DFT results

Formula & Space group & Case & experimental value & Functional & Result \\
\hline
Ti2TaIn & P4/mmm & - & - & r2SCAN meta-GGA & elastic constant C13 94.87 GPa; elastic constant C33 169.2 GPa; elastic constant C44 91.44 GPa; Drude plasma energy (mean over directions) 4.303 eV; Drude plasma energy (in the basal plane) 4.767 eV; Drude plasma energy (along c) 3.178 eV \\
Ca$_4$N$_4$Ti & P$\bar{1}$, No. 2 & - & volume 15.77 Å³/atom (diffraction) & DFT (PBEsol) & volume 15 Å³/atom \\
ZnSiN2 & I-42d & +2.4% biaxial strain in the (001) plane & - & DFT (PBEsol) & energy relative to the unstrained cell 9.449 meV/atom; mean in-plane stress, positive in tension 6.072 GPa \\
HfN$_2$Zn & P3m1, No. 156 & pressure: 10 GPa & - & GW (G₀W₀@r²SCAN) & calculated smallest direct gap 3.877 eV \\
La2InFeO6 & R-3 & on the lattice of La2GaFeO6 & - & HISS & net moment 0.5 μB/atom \\
BCYZn & P4/nmm, No. 129 & - & - & DFT (PBEsol) & phonon-limited resistivity at 300 K 23 μΩ cm \\
zircon-type O$_4$VY & - & -3% equibiaxial strain in (001) & unstrained O4VY (zircon, I41/amd): band gap 3.8 eV (single crystal, optical absorption and reflectance) & GLLB-SC & calculated band gap 4.9 eV \\
Nb2VAu9 & P-3m1 & - & - & r²SCAN+D3(BJ)-ATM & energy of formation 0.1 eV/atom \\